First-principles data

Formula, Space group, Case, Theory, Remark, Result, observed
titanium nitride, -, "pair made of rhenium incorporated on the titanium sublattice and a vacant titanium site (ReTi–VTi), in the lowest form on its migration path", RPBE, a rival form or path lies close; not checked against measurements, Ω_rel -2.5 Å3, -
sphalerite-type GaN with B occupying 25% of the cation sublattice, -, "stress-free, one quasi-random Ga36B12N48 cell", r2SCAN+rVV10, not checked against measurements, unit-cell parameter a 4.278 Å, -
the gas-phase dissociative electron attachment e⁻ + WH2F3 → WH2F2 + F⁻, -, -, B2GP-PLYP-D3(BJ)//ωB97X-D3(BJ), not checked against measurements; a ground state's spin is unsure, thermodynamic energy threshold E_thr at 0 K 1.41 eV, -
Σ3 (55-1)/(117)[1-10] asymmetric tilt grain boundary in fluorite CoSi2, -, -, r2SCAN + Landauer transport, this method missed its lab check on pure metals' clean boundaries; may depend on the cell's size; may not be converged, RA 1.71 fΩ m²; mean electron reflectivity seen from the (551̄) grain 57.9 %; mean electron reflectivity seen from the (117) grain 57.5 %; Landauer G/A 0.3376 ×10¹⁵ S/m², -
aluminum nitride, -, selenium incorporated on the nitrogen sublattice (SeN), HSE, this method missed its lab check, q_max (stable charge states) 1 e; lowest stable net charge 0.00 e, -
"a-InGaZnO₄ (low density, 5.53 g/cc)", -, "O atom (bonded to 2 In and 2 Zn at 2.02 to 2.32 Å), defect-free, quenched sample 7", r²SCAN, such values missed their lab check; a learned potential made the glass, ¹⁷O C_Q -2.81 MHz; quadrupolar asymmetry 0.86, -
"Cl⁻ formation from gaseous MoCl₂(CO) by electron-induced ion-pair dissociation, leaving MoCl(CO)⁺", -, -, r2SCAN-D4//ωB97X-D3(BJ), not checked against measurements; a ground state's spin is unsure, thermodynamic energy threshold E_thr at 0 K 8.19 eV, -
a free-standing (001) film of 8 cation layers cut from polar orthorhombic (Pca21) Hf0.5Zr0.5O2, -, "polar axis c, Hf and Zr in alternate planes, with 2 × (O replaced by 2 F) on each face per 26 Å² cell, faces named by its polarization as cut", r2SCAN+rVV10, "not checked against measurements; the film left that phase as it relaxed, and what it became depends on the search", "effective coordination number (ECN) in cation layer 1, counting from the positively polarised face 6.9; effective coordination number (ECN) in cation layer 2, counting from the positively polarised face 6.8; effective coordination number (ECN) in cation layer 3, counting from the positively polarised face 6.7; effective coordination number (ECN) in cation layer 4, counting from the positively polarised face 6.7; effective coordination number (ECN) in cation layer 5, counting from the positively polarised face 6.7; effective coordination number (ECN) in cation layer 6, counting from the positively polarised face 6.7", -
"excess Sb atom dissolved in methylated organosilicate (SiCOH), one –CH3 per Si", -, Fermi level at mid-gap, DD-PBE0 on r2SCAN geometries, not checked against measurements; the glass is a bond-switching model, stable charge state q 0.00 e, -
H interstitial in amorphous In-Ga-Zn-O (In:Ga:Zn = 10:1:1), -, "charge -1, with H bonded to In at 1.80 Å, In at 1.83 Å, and 2.59 Å from the nearest O", r²SCAN, a learned potential made the glass; this method's wavenumbers just missed their lab check, largest harmonic wavenumber of the hydrogen vibrations 1918 cm^-1; QTAIM charge of H -0.44 e, -
tetragonal Al₂Zr₃, P4₂/mnm, -, optB88-vdW//rev-vdW-DF2, -, E_form -0.40 eV/atom, "formation enthalpy -245 kJ/mol (tetragonal Al2Zr3 type (tP20), 298 K, solution calorimetry in liquid Al)"
non-crystalline In₂O₃, -, "O atom (bonded to 4 In; 3.84 Å from the defect) at an O vacancy (charge +2; the missing O was bonded to 3 In; nearest metals In at 2.1 Å, In at 2.5 Å, In at 3.3 Å, In at 3.4 Å and In at 3.5 Å)", LAK on r2SCAN geometries, such values missed their lab check; a learned potential made the glass; includes a lasting rearrangement of the glass, ¹⁷O C_Q -3.14 MHz, -
"SiCl₄ adsorbate on the (110) face of fluorinated rutile TiO₂, 5.2 terminal F/nm² and 5.2 bridging F/nm²", -, "coverage 0.87 per nm², intact", ωB97M-V//r2SCAN+rVV10, "not checked against measurements; depends on the slab's thickness; the surface is metastable, as it has a lower form", "adsorption energy, defined as E(adsorbate/surface) − E(surface) − E(free adsorbate) -0.40 eV", -
AlSb, F-43m, -, r2SCAN + 3- and 4-phonon and isotope scattering, not checked against measurements, mean inverse phonon lifetime at 0.5 THz and 300 K 1.6 ns⁻¹; mean inverse phonon lifetime at 1 THz and 300 K 2.7 ns⁻¹; mean inverse phonon lifetime at 1.5 THz and 300 K 8.6 ns⁻¹; mean inverse phonon lifetime at 2 THz and 300 K 19 ns⁻¹; mean inverse phonon lifetime at 3 THz and 300 K 14 ns⁻¹, -
clean Si-terminated Ge(001)-(2×1), -, "reaction GeH4(g) → GeH3* + H* (dissociative adsorption) at the two atoms of one dimer (bare Si and bare Si), 2.56 nm² cell", rev-vdW-DF2//r2SCAN+rVV10, r2SCAN+rVV10 missed its lab check on barriers, "barrier height referenced to the adsorbed state 0.34 eV; energy of the transition state above the separated reactants -0.04 eV; E_a,rev 2.06 eV; effective energy barrier (largest climb from any state to any later state on the path) 0.34 eV", -
gas-phase reaction Ta(OMe)5 + HF → TaF(OMe)4 + MeOH, -, -, CCSD(T)//PBE0-D3(BJ), not checked against measurements; the reactants first form a complex; a lower saddle may have been missed; the barrier from the reactants' complex may be much higher, one-step activation enthalpy at 298 K relative to the separated reactants -32.8 kJ mol⁻¹, -
gas-phase dissociative ionization e⁻ + toluene → C7H7 (SMILES Cc1[c]cccc1) + H⁺ + 2 e⁻, -, -, B2GP-PLYP-D3(BJ)//ωB97X-D3(BJ), this method's mean absolute error is over its lab check's limit, thermodynamic energy threshold E_thr at 0 K 18.35 eV, -
gas-phase dissociative ionization e⁻ + SiMeCl2 → SiMeCl + Cl⁺ + 2 e⁻, -, -, r2SCAN-D4//ωB97X-D3(BJ), not checked against measurements, thermodynamic energy threshold E_thr at 0 K 16.70 eV, -
Re at the Σ7 (321)[-111] symmetric tilt grain boundary in bcc Mo, -, "substituting for Mo 2.0 Å from the boundary plane, one solute atom per 0.93 nm²", r²SCAN, this method missed its lab check, "solute segregation energy, referenced to a substitutional site in bulk Mo (negative values favour segregation) -0.14 eV", -
phosphosilicate glass with one P to eight Si (modelled as Si32P4O74), -, "one Ne atom, at one cell's bottleneck, in a ring of 10 Si, 1 P and 11 O atoms, centred 2.21 Å from the nearest atom of the undisturbed glass, closest contact Ne to O 2.41 Å", transition-state theory on r2SCAN+rVV10, not checked against measurements; the glass is a bond-switching model; uncertain by an order of magnitude or more; a real film may be far more permeable, log10 P at 25 °C for that cell (dilute-gas permeability P in mol/(m·s·Pa)) -18.7; log10 P at 200 °C for that cell (dilute-gas permeability P in mol/(m·s·Pa)) -16.9; log10 P at 400 °C for that cell (dilute-gas permeability P in mol/(m·s·Pa)) -15.9; log10 P at 900 °C for that cell (dilute-gas permeability P in mol/(m·s·Pa)) -14.9, -
3C-silicon carbide, F4̄3m, "pair made of oxygen incorporated on the carbon sublattice and a vacant silicon site (OC–VSi), 3C polytype, charge +1, spin 3/2, about C3v symmetry, nucleus: Si with 4 C at 1.84 to 1.89 Å, 1.84 Å from the atom with the most spin, mean of 6 alike", r2SCAN on HSE06 geometries, a state with opposed spins is lower; not HSE06's ground state, net spin within the atom's Voronoi cell 0.007 electrons, -
silicon, -, "pair made of a substitutional nitrogen dopant and oxygen at an interstitial site (N_Si–Oᵢ), charge 0, spin 1/2, about C1 symmetry, nucleus: Si with 4 Si at 2.35 to 2.36 Å, 3.73 Å from the atom with the most spin", HSE, the isotropic part lacks core polarization, Fermi-contact hyperfine coupling a for silicon-29 -33.4 MHz; anisotropic part b of the silicon-29 hyperfine interaction (where A∥ = a + 2b) -3.92 MHz, -
formation of [MoO₃(H₃SiO₄)]⁻ and H₂O from [MoO₃(OH)]⁻ and H₄SiO₄ in aqueous media, -, "ligand, in any protonation state: silicate", ωB97M-V/SMD//B3LYP-D4 with 12 explicit outer waters plus a DLPNO-CCSD(T) correction found without them, "not checked against measurements, and ωB97M-V/SMD's mean absolute error on binding constants is 1.8 log units", decadic logarithm of K_eq at 25 °C 2.0, -
*CH₂CHC → *CHCHC + *H over Ir(211), -, -, r2SCAN+rVV10//rev-vdW-DF2, not checked against measurements, reaction energy for separately adsorbed reactants and products -0.76 eV, -